formula, space group, functional, remark, ΔEf [eV/atom], experiment
CaTcF6, P312, PET-MAD-S 1.6 (machine-learned potential), -, -2.89, -
HgSnZn₂Te₄, C2/m, r²SCAN, -, -0.21, -
ZrNiSi2, Cmcm, r²SCAN, -, -0.77, -
GaBiTe2, R-3m, r²SCAN, -, -0.21, -
BaAg₂GeSSe₃, Cm, HSE, -, -0.86, -
CuCdAlSe₃, Cm, optB88-vdW, doubtful: it includes the strain energy of another functional's geometry, -0.63, -
ordered In₀.₆Ga₀.₄P, P4/mmm, MS1, -, 0.18, -
BaAuPdGe₂, I4̄m2, rSCAN, doubtful: it includes the strain energy of another functional's geometry, -0.57, -
HNiO₂, Pmn2₁, BEEF-vdW, doubtful: it includes the strain energy of another functional's geometry, -0.80, HNiO2 (phase not stated): formation enthalpy -391.2 kJ/mol (298 K)
Ba3Ga2Ge2, Immm, SCAN+rVV10, doubtful: it includes the strain energy of another functional's geometry, -0.66, -
ScIn₃S₆, R3̄, TM, doubtful: it includes the strain energy of another functional's geometry, -1.00, -
TiAg, Imma, rev-vdW-DF2, doubtful: it includes the strain energy of another functional's geometry, 0.14, "TiAg (P4/nmm): formation enthalpy -3.199 kJ/mol (powder, direct synthesis calorimetry)"